1. BiFe2Sb2O7 (P2_1, monoclinic): PBE+U net magnetic moment 0.1 μB/atom
2. NiCoMn2 (P4/mmm, tetragonal): DFT-LDA net magnetic moment 2.2 μB/atom
3. Mn2CsP2 (I4/mmm, tetragonal), +1.6% biaxial strain parallel to (001): DFT (PBEsol) net magnetic moment 0.7 μB/atom
4. SnCoLa2O6 (Fm-3m, cubic): HSE06 hybrid DFT net magnetic moment 0.3 μB/atom
5. MnFe2Ge (Fm-3m): AM05 (remark: not the ground state) net magnetic moment 0.8 μB/atom; vs measured: MnFe2Ge (alloy, P63/mmc): saturation moment per atom = 1.275 μB (10 K, SQUID magnetometry up to 5 T)
6. GaInMn6C2 (P4/mmm, tetragonal): TPSS net magnetic moment 1.0 μB/atom
7. ScBiMn2O6 (R3): rSCAN net magnetic moment 0.8 μB/atom
8. GaInMn4O7 (P6_3/mmc, hexagonal): r2SCAN meta-GGA net magnetic moment 0.0 μB/atom
9. Ni5Pd3 (Pm, monoclinic): DFT (PBEsol) net magnetic moment 0.5 μB/atom
10. CuNi3 (R-3m, rhombohedral): BLYP net magnetic moment 0.4 μB/atom
11. GeMo2SnTe6 (R3, rhombohedral): r2SCAN meta-GGA net magnetic moment 0.4 μB/atom
12. CoRu (Pm-3m, cubic): r2SCAN meta-GGA net magnetic moment 2.1 μB/atom
13. WVO5 (Pmma, orthorhombic): DFT (PBE) net magnetic moment 0.1 μB/atom
14. Ni2CuBa2O5 (Cmmm, orthorhombic): PBE+U net magnetic moment 0.0 μB/atom
15. W2NiP3 (C2/m): DFT (PBE) net magnetic moment 0.0 μB/atom
16. RuZrSr2O6 (I4/m, tetragonal), +1.5% biaxial strain parallel to (001): DFT (PBEsol) net magnetic moment 0.2 μB/atom
17. AuCo3P6 (R-3m, rhombohedral): DFT (PBE) net magnetic moment 0.0 μB/atom
18. Ti2LuScO6 (P-3m1, trigonal), +0.8% biaxial strain parallel to (10-10): DFT (PBE) net magnetic moment 0.1 μB/atom
19. MnMg5Se2Te4 (Cm, monoclinic), lattice parameters set to Cd5MnSe2Te4 values: DFT (PBE) net magnetic moment 0.4 μB/atom
20. V3YO6 (R3, rhombohedral): r2SCAN+D3(BJ) net magnetic moment 0.6 μB/atom
21. CuZnPCl, sheet, on the lattice of MnZnPCl: DFT (PBEsol) net magnetic moment 0.2 μB/atom
22. NiMnCl4 (Cmmm, orthorhombic), [001]–[010] shear strain: +0.75%: HSE06 hybrid DFT net magnetic moment 0.5 μB/atom
23. FeTe2 (P-3m1): DFT (PBE) (remark: not the ground state) net magnetic moment 0.5 μB/atom
24. EuHfO2S (P4/mmm): DFT (PBEsol) net magnetic moment 1.4 μB/atom